Computed values

GGA-PBEsol gives MnNiSi in No. 8 a net magnetization of 0.00 Bohr magnetons per atom. Experiment gives MnNiSi (Pnma) a saturation moment per atom of 0.8733 μB (saturation magnetization).
GGA-PBEsol predicts that YAg2Ga2 in I4/mmm has a DOS near E_F (about ±0.2 eV) of 0.466 states/eV per atom.
DD-r²SCANH predicts that Li2InBiCl6 in No. 148 has a computed minimum direct energy gap of 4.889 eV.
GGA-PBEsol gives ordered Hf0.5Zr0.5Ni4As2 in No. 65 a DOS near E_F (about ±0.4 eV) of 0.711 states/eV per atom.
PET-OMat-S (machine-learned potential) gives CoPt4Ni3 in No. 139 a formation energy from the elements of -0.10 eV per atom.
HSE06+D3(BJ) gives Hf2PtS4Se2 in No. 8 a computed minimum direct energy gap of 1.744 eV.
r2SCAN meta-GGA predicts that Sc4AsSe3 in No. 65 has a distance from Se to its farthest first-shell neighbor of 2.825 angstrom.
r2SCAN meta-GGA predicts that ZnSnSb2 in I-42d (+1.6% uniaxial strain along [110]) has a cell parameter a of 6.361 angstrom, a lattice constant c of 12.58 angstrom, a density ρ of 5.583 g cm⁻³, a mean nearest-neighbour (NN) spacing of 2.694 angstrom, a distance from zinc to the closest atom in its first coordination shell of 2.647 angstrom and a distance from Zn to its farthest first-shell neighbor of 2.661 angstrom. Measurements on unstrained ZnSnSb2 (chalcopyrite, I-42d) find a = 6.273, c = 12.546 Å (298 K) and a density of 5.752 g/cm³ (X-ray).
vdW-DF gives B5PAs2Sb2 in No. 119 a formation energy from the elements of 0.14 eV per atom.
DFT-LDA predicts that TiNbC2 in No. 123 has a formation energy from the elements of -0.85 eV per atom.
PET-OMAD-S (machine-learned potential) predicts that ordered Sc2S0.5Se2.5 in No. 12 has a mean atomic volume of 22.7 A^3/atom.
LC-ωPBE gives CuZnHgBSe4 in No. 82 a computed bandgap of 5.84 eV.
r2SCAN meta-GGA gives MgSnZn2O4 in Pmm2 a computed minimum direct energy gap of 1.822 eV.
DD-r²SCANH gives SrZrTeO6 in No. 149 (at a pressure of 9 GPa) a computed minimum direct energy gap of 6.102 eV and a median energy of optical transitions of 12.95 eV.
r2SCAN meta-GGA gives rhombohedral BiAlO3 in R3c an average electron effective mass of 0.38 m_e.
HSE12s gives Ca4Au3Sb in I4/mmm a computed bandgap of 0.00 eV.
r2SCAN meta-GGA predicts that BaAu2SiS3Se in No. 1 has a median energy of optical transitions of 5.783 eV.
HSE06 hybrid DFT gives TaPd6Sb in No. 123 a formation energy from the elements of -0.58 eV per atom.
GGA-PBEsol predicts that Zr4C2NO in P-1 has a mean atomic volume of 12.3 A^3/atom.
GGA-PBEsol gives In3Al3P2As4 in No. 156 a reciprocal of the direction-averaged inverse hole effective mass of 0.143 m_e and a median energy of optical transitions of 3.899 eV.
GGA-PBEsol predicts that ZrNi2Si2 in I4/mmm (+2.25% shear strain between [100] and [001]) has a computed bandgap of 0.00 eV.
r2SCAN meta-GGA predicts that PdCo2RhO6 in No. 146 (R3-type order, 50% pairs of dissimilar atoms) (remark: doubtful: it includes the strain energy of another functional's geometry) has a formation energy from the elements of -0.96 eV per atom.
SevenNet-l3i5 (machine-learned potential) gives MnGaGe in No. 129 (+2% biaxial strain parallel to (001)) an E(ε) − E(0) of 5.065 meV atom⁻¹ and a direction-averaged in-plane stress σ_ip (positive for tension) of 2.517 GPa.
r²SCAN+SOC predicts that LaTaO4 in No. 61 has a reciprocal of the direction-averaged inverse hole effective mass of 1.519 m_e.
MACE-MPA-0 (machine-learned potential) gives RuTi3Al4 in No. 123 an elastic constant C44 of 114.6 GPa, a Poisson's ratio ν_H in the Hill approximation of 0.335, a polycrystalline P-wave velocity of 6.845 km s⁻¹, an aggregate shear-wave velocity V_S of 3.411 km s⁻¹ and a Debye characteristic temperature from elastic data of 457.6 K.
r2SCAN meta-GGA gives YCo3 in No. 166 a DOS near E_F (about ±0.4 eV) of 1.034 states/eV per atom, a spin polarization near E_F of -65.92 % and a largest local magnetic moment (spin contribution) of 1.690 Bohr magnetons. As measured, it has an ordered moment of 0.8 μB (single crystal, for Co, polarised neutron diffraction).
rev-vdW-DF2 predicts that Si2S3 in No. 148 (lattice parameters set to Ge2S3 values) has a computed minimum direct energy gap of 0.439 eV.
PBEsol+DMFT gives Mg2CoSn in No. 194 a max. long-lived d moment (PM state) of 0.198 Bohr magnetons, a highest instantaneous on-site magnetic moment of the d electrons of 1.318 Bohr magnetons and a QP mass enhancement of 1.369.
rSCAN predicts that LaFe in No. 63 has a computed bandgap of 0.00 eV.
r2SCAN meta-GGA gives Sc6Ni2Ru3 in No. 71 a mean atomic volume of 17.3 A^3/atom.
HSEsol gives ordered Hf0.5Ti0.5As0.5P0.5 in No. 186 a computed bandgap of 0.00 eV.
GGA-PBEsol gives B7N3P3As in Imm2 (+2.4% uniaxial strain along [001]) an E(ε) − E(0) of 6.315 meV atom⁻¹ and a uniaxial tensile stress (negative in compression) of 9.438 GPa.